Sn3S2Se4 [C2/m], two-dimensional crystal, layer count 1
functional: HSE06@PBE
calculated minimum direct band gap: 1.432 eV

ordered HfSnSe1.5S2.5 [Cm], two-dimensional crystal, layer count 1
functional: PBE
remark: doubtful: the gap is so narrow that the bands may be crossed or inverted
calculated minimum direct band gap: 0.108 eV

HfGeO4 [Cmmm], (100) surface, 9.8 Å film
functional: WC
calculated minimum direct band gap: 0.521 eV

Zn2CdS2Se [P3m1], (11-20)-oriented surface, 5.9 Å thin film
functional: r2SCAN
calculated minimum direct band gap: 2.446 eV

sodium barium phosphide (NaBaP) [P-62m], (10-10)-oriented surface, 20.4 Å thin film
functional: HSE06@PBE
calculated minimum direct band gap: 1.171 eV

α-GeSe [Pnma], sheet, 2 layers
functional: GLLB-SC
calculated minimum direct band gap: 1.759 eV
experimental value: GeSe (Pnma): smallest direct gap = 1.52 eV (nanostructure, 4 layers, diffuse reflectance)

ordered Sn0.5Ge0.5N [Ima2], (010)-oriented surface, 11.5 Å thin film
functional: HSE06+D3(BJ)
calculated minimum direct band gap: 1.686 eV

hafnium tin selenide (HfSn2Se6) [C2/m], two-dimensional crystal, layer count 1
functional: HSE06@PBE
calculated minimum direct band gap: 1.546 eV

Bi2SSeTe [R3m], two-dimensional crystal, layer count 1
functional: HSE06@PBE
calculated minimum direct band gap: 1.697 eV

MoSeTe [R3m], two-dimensional crystal, 2-layer
functional: LDA
calculated minimum direct band gap: 0.865 eV

rutile MgF2 [P42/mnm], (110) surface, 6.5 Å film
functional: HSE06@PBE
calculated minimum direct band gap: 8.329 eV
experimental value: bulk MgF2 (P42/mnm): band gap = 12.2 eV

SnSSe [P3m1]
functional: RPBE+D3
calculated minimum direct band gap: 1.024 eV

thortveitite-type Cd2As2O7 [C2/m], (110) surface, 16.4 Å film
functional: HSE06@PBE
calculated minimum direct band gap: 3.842 eV

cadmium iodide [R-3m], two-dimensional crystal, 2-layer
functional: r2SCAN+rVV10
calculated minimum direct band gap: 2.912 eV
experimental value: CdI2 (P63mc): smallest direct gap = 3.8 eV (at an unstated temperature, by optical reflectivity, on a single crystal)

ordered In0.5Ga0.5Se [P3m1], two-dimensional crystal, 2-layer
functional: r2SCAN
calculated minimum direct band gap: 1.457 eV

wurtzite CdSe [P63mc], (11-20) surface, 8.6 Å film
functional: PBE0@PBE
calculated minimum direct band gap: 3.062 eV
experimental value: bulk CdSe (P63mc): band gap = 1.74 eV (300 K)

monoclinic lithium carbonate, (001)-oriented surface, 8.4 Å thin film
functional: PBE0@PBE
calculated minimum direct band gap: 7.602 eV
experimental value: bulk Li2CO3 (C2/c): optical gap = 7.5 eV (roughly, between 7.1 and 7.6 eV by the onset's assumed shape, at 295 K, by reflection electron energy loss spectroscopy)

SrKCO3F [P-6m2], (11-20)-oriented surface, 13.1 Å thin film
functional: PBE+D3(BJ)
calculated minimum direct band gap: 3.622 eV
experimental value: bulk SrKCO3F (P-6m2): optical gap = 6.36 eV (single crystal, UV transmission cut-off wavelength)

gallium aluminum arsenide (Ga2AlAs3) [Imm2], (010)-oriented surface, 6.0 Å thin film
functional: PBE+rVV10L
calculated minimum direct band gap: 0.733 eV

InAlPAs [R3m], (11-20) surface, 6.1 Å film
functional: HSE06@PBE
calculated minimum direct band gap: 1.092 eV

rock-salt silver chloride [Fm-3m], (001)-oriented surface, 22.2 Å thin film
functional: WC
calculated minimum direct band gap: 2.108 eV
experimental value: bulk AgCl (Fm-3m): smallest direct gap = 5.15 eV (single crystal, direct transition at zone centre)

ordered Zr0.25Ti0.75O2 [Cmmm], (010)-oriented surface, 9.8 Å thin film
functional: HSE06
calculated minimum direct band gap: 3.181 eV

Cd2AsCl [P3m1], (11-20)-oriented surface, 4.5 Å thin film
functional: r2SCAN
calculated minimum direct band gap: 2.371 eV

ZnCd2SeTe2 [Imm2]
functional: r2SCAN
calculated minimum direct band gap: 1.049 eV

TiSiC2 [P63mc], (11-20) surface, 8.1 Å film
functional: PBEsol
calculated minimum direct band gap: 0.620 eV

potassium aluminum molybdate [P-3m1], (10-10)-oriented surface, 9.7 Å thin film
functional: PBEsol
calculated minimum direct band gap: 0.734 eV

yttrium scandium indium nitride (YScInN3) [Imm2], (010)-oriented surface, 9.5 Å thin film
functional: PW91
calculated minimum direct band gap: 1.398 eV

LaYO2I2 [Imma], sheet, 1 layer
functional: PBE+D3(BJ)
calculated minimum direct band gap: 3.697 eV

α-cristobalite SiO2 [P41212]
functional: LDA
calculated minimum direct band gap: 5.382 eV
experimental value: SiO2 (P42/mnm): optical gap = 8.75 eV (single crystal, 290 K, optical absorption threshold)

ordered In0.75Ga0.25Te [I-42m], (100)-oriented surface, 12.4 Å thin film
functional: PBEsol
remark: doubtful: the gap is so narrow that the bands may be crossed or inverted
calculated minimum direct band gap: 0.123 eV

ordered Sn0.25Si0.75C [P3m1], (11-20)-oriented surface, 8.0 Å thin film
functional: HSE06@PBE
calculated minimum direct band gap: 1.094 eV

GaAlSbBi, (11-20)-oriented slab, ca. 9 Å thick, in the ordered crystal's own setting, outermost Bi sites occupied by P
functional: HSE06@PBE
calculated minimum direct band gap: 1.072 eV